Computed values

Compound & Space group & Functional & Result & experiment \\
\hline
CsSmGeSe4 & P212121 & r2SCAN-L & lattice parameter a 6.796 angstrom; cell length b 7.137 angstrom; unit cell dimension c 18.475 angstrom & a = 6.707, b = 7.067, c = 18.334 Å (298 K, diffraction, on the paper's own axes) \\
calcite-type CdCO$_3$ & - & revPBE & lattice parameter a 5.034 angstrom; unit cell dimension c 16.988 angstrom & a = 4.92, c = 16.296 Å (X-ray powder diffraction) \\
ErBiW$_2$O$_9$ & Pnma, orthorhombic & DFT-PBEsol & lattice parameter a 31.941 angstrom; cell length b 5.624 angstrom & a = 32.112, b = 5.64, c = 3.958 Å (293 K, diffraction, on the paper's own axes) \\
LiCaAlF$_6$ (LiCAF) & - & DFT (r2SCAN) & lattice parameter a 4.987 angstrom; unit cell dimension c 9.653 angstrom & a = 5.02, c = 9.67 Å (colquiriite) \\
CrC$_6$O$_6$ & Pnma, orthorhombic & LAK & lattice parameter a 11.280 angstrom; cell length b 10.794 angstrom; unit cell dimension c 6.097 angstrom & a = 11.769, b = 11.092, c = 6.332 Å (diffraction, on the paper's own axes) \\
bismuthinite (Bi$_2$S$_3$) & Pnma, orthorhombic & DFT (r2SCAN) & lattice parameter a 11.643 angstrom; cell length b 4.004 angstrom & a = 11.316, b = 3.971, c = 11.178 Å (diffraction, on the paper's own axes) \\
CrB-type NbB & Cmcm, orthorhombic & PBE+D3 & lattice parameter a 3.273 angstrom; cell length b 8.674 angstrom; unit cell dimension c 3.142 angstrom & a = 3.296, b = 8.722, c = 3.165 Å (polycrystal, 295 K, powder X-ray diffraction, on the paper's own axes) \\
hexagonal HfB$_2$ & - & PBE+D3 & lattice parameter a 3.122 angstrom; unit cell dimension c 3.455 angstrom & a = 3.141 Å (hexagonal) \\
antifluorite K2Se & Fm-3m & SCAN & lattice parameter a 7.646 angstrom & a = 7.68 Å (fluorite, X-ray diffraction) \\
CsVO$_3$ & Pbcm, orthorhombic & SCAN & lattice parameter a 5.427 angstrom; cell length b 12.231 angstrom; unit cell dimension c 5.771 angstrom & a = 5.393, b = 12.249, c = 5.786 Å (diffraction, on the paper's own axes) \\
AuCu3-type LaPd$_3$ & - & revPBE & lattice parameter a 4.262 angstrom & a = 4.228 Å (diffraction) \\
FePS$_3$ & C2/m, monoclinic & hybrid DFT (HSE06) & lattice parameter a 5.964 angstrom; cell length b 10.357 angstrom; unit cell dimension c 7.539 angstrom; β 105.52 ° & a = 5.94, b = 10.26 Å (on the paper's own axes) \\
HfB$_2$O$_5$ & P2$_1$/c, monoclinic & rVV10 & lattice parameter a 4.428 angstrom; cell length b 6.981 angstrom; unit cell dimension c 9.061 angstrom; β 90.82 ° & a = 4.385, b = 6.906, c = 8.976 Å (X-ray diffraction, on the paper's own axes) \\
Sr3Cu2Sc2O5S2 & I4/mmm & r2SCAN+rVV10 & lattice parameter a 4.058 angstrom; unit cell dimension c 25.732 angstrom & a = 4.076, c = 25.985 Å (diffraction) \\
skutterudite IrSb$_3$ & - & DFT (r2SCAN) & lattice parameter a 9.331 angstrom & a = 9.253 Å \\
perovskite EuTiO$_3$ & Pm-3m, cubic & HSEsol & lattice parameter a 3.862 angstrom & a = 3.897 Å (perovskite, cubic or pseudocubic cell) \\